Formula & Symmetry & System & measured & Method & Remark & Highest zone-center phonon [cm⁻¹] \\
\hline
SbI$_{3}$ (antimony triiodide) & - & two-dimensional structure, strained -1.6% along both in-plane axes & - & DFT-PBEsol & without LO-TO splitting & 185 \\
Sc$_{2}$Te$_{2}$Se & I$\bar{4}$m2 & - & - & DFT-PBE & without LO-TO splitting & 286 \\
AlB2-type molybdenum diboride & - & under +0.75% shear between [0001] and [11$\bar{2}$0] & - & MACE-MPA-0 (machine-learned potential) & without LO-TO splitting & 769 \\
Sn2Hg4Se3Te3 & Cm & - & - & MACE-MPA-0 (machine-learned potential) & without LO-TO splitting & 134 \\
Ga6InAs3Sb4 & R3m & - & - & PET-OMat-S (machine-learned potential) & without LO-TO splitting & 242 \\
FeNi$_{2}$ & I4/mmm & - & - & SevenNet-l3i5 (machine-learned potential) & without LO-TO splitting & 301 \\
Al$_{2}$ScInN$_{4}$ & R3m & - & - & PET-MAD-S 1.6+D3(BJ) (machine-learned potential) & without LO-TO splitting & 755 \\
InGa$_{3}$Al$_{2}$P$_{6}$ & R3 & - & - & PET-MAD-S 1.6+D3(BJ) (machine-learned potential) & without LO-TO splitting & 453 \\
InGaAsP & Pmm2 & - & - & DFT-PBE & without LO-TO splitting & 306 \\
CsSnI$_{2}$Br perovskite & P4/mmm & [100] axis strained uniaxially by +0.75% & - & DFT-PBEsol & without LO-TO splitting & 50 \\
cubic VFeSb & - & same cell size and shape as NbFeSb & - & DFT-PBE & without LO-TO splitting & 232 \\
GeSiO4 & C2221 & -0.5% biaxial strain in the (010) plane & - & MACE-MPA-0 (machine-learned potential) & without LO-TO splitting & 1062 \\
InC & P6$_{3}$mc & same cell size and shape as InN & - & DFT-PBEsol & without LO-TO splitting & 595 \\
wurtzite gallium phosphide & - & - & GaP (F-43m): highest zone-centre phonon = 364.2 cm⁻¹ (far-infrared ellipsometry) & DFT (LDA) & without LO-TO splitting & 376 \\
ordered CdSe$_{0.5}$Te$_{0.5}$ & P3m1 & +3% (0001) biaxial strain & - & PBE+D3 & without LO-TO splitting & 170 \\
Mg3P2 & P-3m1 & - & - & DFT-PBEsol & without LO-TO splitting & 339 \\
SnGeO4 & P21/c & - & - & PET-MAD-S 1.6 (machine-learned potential) & without LO-TO splitting & 736 \\
B1 vanadium carbide & - & - & - & PET-OMAD-S (machine-learned potential) & without LO-TO splitting & 574 \\
Ga$_{2}$AlAs$_{3}$ & Imm2 & [010] axis strained uniaxially by -0.8% & - & DFT-PBEsol & without LO-TO splitting & 358 \\
BaSrZr2O6 & Pmm2 & - & - & MACE-MPA-0 (machine-learned potential) & without LO-TO splitting & 746 \\
TaSe$_{2}$ (tantalum diselenide) & - & two-dimensional structure, uniaxial strain ε$_{yy}$ = +2%, y in-plane and ⊥ shortest lattice vector & - & PET-MAD-S 1.6 (machine-learned potential) & without LO-TO splitting & 261 \\
PbCd$_{2}$S$_{2}$Se & P3m1 & - & - & DFT-PBEsol & without LO-TO splitting & 258 \\
SrTiO3 & Amm2 & +3% uniaxial strain along [001] & unstrained SrTiO3 (cubic perovskite, Pm-3m): highest zone-centre phonon = 546 cm⁻¹ (earlier experimental reports) & DFT-PBE & without LO-TO splitting & 573 \\
MgHfO$_{3}$ (magnesium hafnate) & P4mm & - & - & DFT-PBEsol & without LO-TO splitting & 646 \\